Simulation summary

Within DFT-PBEsol, CuAg2Mo [I4/mmm, tetragonal] is found to have a direction-averaged resistivity scaling figure of merit (ρ_0λ) of 13.08 10⁻¹⁶ Ω m², a product of resistivity and electron mean free path in the ab plane of 12.75 10⁻¹⁶ Ω m², a ρ × λ parallel to the c axis of 13.78 10⁻¹⁶ Ω m², an isotropic Poisson ratio (VRH) of 0.363, a polycrystalline longitudinal sound velocity of 4.796 km s⁻¹ and a polycrystalline transverse sound velocity of 2.225 km s⁻¹.
WO3 [P-42_1m, tetragonal] was studied in HISS, where its lowest zone-centre optic mode frequency (negative when imaginary) equals 24.09 cm-1.
Within MACE-MPA-0+D3(BJ) (machine-learned potential), Zn3CdMgTe5 [R3m, rhombohedral] is found to have a lowest zone-centre optic mode frequency (negative when imaginary) of 20.38 cm-1.
Within PET-MAD-S 1.6 (machine-learned potential), Ruddlesden-Popper SnBa2O4 [I4/mmm, tetragonal] (uniaxial strain ε = +4.5% along [100]) is found to have an average lattice thermal conductivity at 300 K of 4.596 W m-1 K-1, a 300 K lattice thermal conductivity (LTC) transverse to the c axis of 4.846 W m-1 K-1, a lattice thermal conductivity in the c direction at 300 K of 4.097 W m-1 K-1 and a Tr(κ_L)/3 at 300 K with zero isotopic mass variance of 4.616 W m-1 K-1.
Within DD-r2SCANH, In2S3 [R-3c] (+1% biaxial strain in the (10-10) plane) is found to have a calculated electronic band gap of 1.67 eV. Measurements on unstrained In2S3 (beta, tetragonal, I41/amd) find a band gap of 2.0 eV (single crystal, optical absorption).
Within GW (G₀W₀@r2SCAN), GaSiIO6 [P312] is found to have a calculated smallest valence-to-conduction band gap at the same k-point of 2.731 eV.
PdPtCl6 [R-3] was studied in DFT-PBEsol, where its DOS near E_F (about ±0.2 eV) equals 0.858 states/eV per atom, its shear modulus (VRH average) equals 7.73 GPa, its isotropic Young's modulus in the Voigt–Reuss–Hill (VRH) scheme equals 21.77 GPa, its C11 equals 49.34 GPa, its C12 equals 24.63 GPa and its C13 equals 34.35 GPa.
Within DFT-r2SCAN, Sn5Si3 [Amm2] is found to have a ΔH_f of 0.15 eV atom⁻¹.